Co4PdNi (P3m1), (11-20) surface, 5.1 Å film by DFT (r2SCAN) → density of states within about 0.2 eV of the Fermi level 0.837 states/eV per atom, largest spin moment on one atom 2.154 μB
Au2CuSn (#160), Pd substitutional on Au (10-fold site), 1 in 16 by DFT (r2SCAN) → density of states within about 0.4 eV of the Fermi level 0.327 states/eV per atom
Ti2Ge (#189) by hybrid DFT (HSE06) → density of states within about 0.2 eV of the Fermi level 0.435 states/eV per atom
CdGaNO (#29) by DFT (PBEsol) (remark: without LO-TO splitting) → highest zone-center phonon 680 cm-1
SnGeAs4Te8 (C2/m) by r2SCAN+rVV10 → mean distance from Ge to its 6 nearest neighbours 2.978 Å, mean distance from Sn to its 6 nearest neighbours 3.059 Å
Sn2Sb3O10 (C2/m) by OFR2 (remark: doubtful: it includes the strain energy of another functional's geometry) → formation energy -1.4 eV/atom
Cu2GeTe3 (Cm), Nb substituting for Ge, 1 in 5 by DFT (r2SCAN) → density of states within about 0.4 eV of the Fermi level 0.274 states/eV per atom
Cs3Li3Fe3AsS5 (#1), middle pair by DFT (PBEsol) → interaction energy of the pair (negative for attraction) 0.025 eV
CuIn2Sn2 (#15), neutral Sn self-interstitial, 30-atom cell, from the pure elements by SevenNet-l3i5 (machine-learned potential) → formation energy 0.8 eV
SrPtZn (P63/mmc) by vdW-DF2 (remark: doubtful) → density of states within about 0.4 eV of the Fermi level 0.346 states/eV per atom
Fe13Si2(001) (#12), 14.0 Å film by HSEsol (remark: doubtful: it includes the strain energy of another functional's geometry) → surface energy 2.4 J/m2
CoPd8 (#139) by DFT (PBEsol) → magnetic moment 0.5 μB/atom
Zr2TiZn3, (101)-oriented film, about 12 Å thick ({310} on the underlying cubic axes), with Mg for the outermost Zn by PBEsol+DMFT → calculated band gap 0.0 eV
chalcopyrite ZnGeSb2 (I-42d), neutral Sb vacancy, 32-atom cell, from the pure elements by hybrid DFT (HSE06) (remark: doubtful: it includes the strain energy of another functional's geometry) → formation energy 2.0 eV
ordered GaP0.625As0.375 (#160), neutral antisite Ga on the P sublattice (site 2 of 5), 48-atom cell, from the pure elements by SevenNet-0 (machine-learned potential) → formation energy 1.4 eV
In2Al3P2As3 (C2) by hybrid DFT (HSE06) → calculated widest gap near the Fermi level 2.118 eV, calculated gap between filled and empty levels 2.118 eV
Co4Pt3Ni(010) (#71), 3.7 Å film by DFT (r2SCAN) → magnetic moment 1.4 μB/atom
BaGaGeH (#156), neutral Ge self-interstitial, 36-atom cell by DFT (r2SCAN) → largest shift of a host atom 0.969 Å
Pt5PdCu4 (#123) by MACE-MPA-0 (machine-learned potential) → formation energy -0.1 eV/atom
In3Al3PAs5 (#6), S substitutional on As (site 3 of 5), 1 in 10 by DFT (r2SCAN) → calculated widest gap near the Fermi level 0.885 eV, calculated gap between filled and empty levels 0.000 eV
YCu6O8Cl (#225), neutral vacant Cu site, 32-atom cell by PBEsol+DMFT → largest lasting moment of a d shell in the paramagnet 0.612 μB, largest instantaneous moment of a d shell 0.895 μB
CsAuF4 (#12), Co substitutional on Au (site 2 of 2), 1 in 4 by hybrid DFT (HSE06) (remark: doubtful: the run may have ended in a false, metastable or unconverged electronic or spin state) → calculated widest gap near the Fermi level 3.550 eV, calculated gap between filled and empty levels 3.550 eV, net spin moment of the cell 2 μB, largest spin moment on one atom 1.952 μB
TiAl (Pmma), (010) surface, 5.8 Å film by hybrid DFT (HSE06) → work function 4.1 eV
CaLa3Pt2Si2 (Pm) by DFT (PBEsol) → mean distance from Ca to its 7 nearest neighbours 3.153 Å, mean distance from La to its 7 nearest neighbours 3.152 Å
Co5Ge (#65), neutral vacant Co site (site 3 of 3), 36-atom cell by hybrid DFT (HSE06) (remark: doubtful: the cells may be in different spin or electronic states, so their differences needn't come from the stated change) → density of states within about 0.4 eV of the Fermi level 0.263 states/eV per atom, spin polarisation near the Fermi level -7.65 %, net spin moment of the cell 51.12 μB, largest spin moment on one atom 2.053 μB
HfTi2Cr2N5 (R3m) by OFR2 → density of states within about 0.4 eV of the Fermi level 0.311 states/eV per atom, spin polarisation near the Fermi level -5.95 %, largest spin moment on one atom 2.527 μB
ordered Ba0.75Ca0.25Se (#123), neutral vacant Ba site (site 1 of 2), 32-atom cell, from the pure elements by DFT (PBEsol) → formation energy 6.5 eV
ReCr2O6 (P42/mnm) by TASK → largest spin moment on one atom 3.052 μB [expt.: ordered moment = 1.63 μB (for Cr, 2 K, neutron powder diffraction)]
BaMgO2 (Pnma), (010) surface, 5.2 Å film by rigid-ion Morse (force field) → surface energy 1.2 J/m2
Sc2Te3 (C2/c), (010) surface, 6.1 Å film by DFT (PBEsol) → electron affinity 4.0 eV
Rb2PdF6 (Fm-3m) by r2SCAN+D3(BJ)-ATM → calculated band gap 2.8 eV
Sb2SeTe2 (P-1), Cl substituting for Se (6-fold site), 1 in 6 by r2SCAN+D4 → calculated gap between filled and empty levels 0.000 eV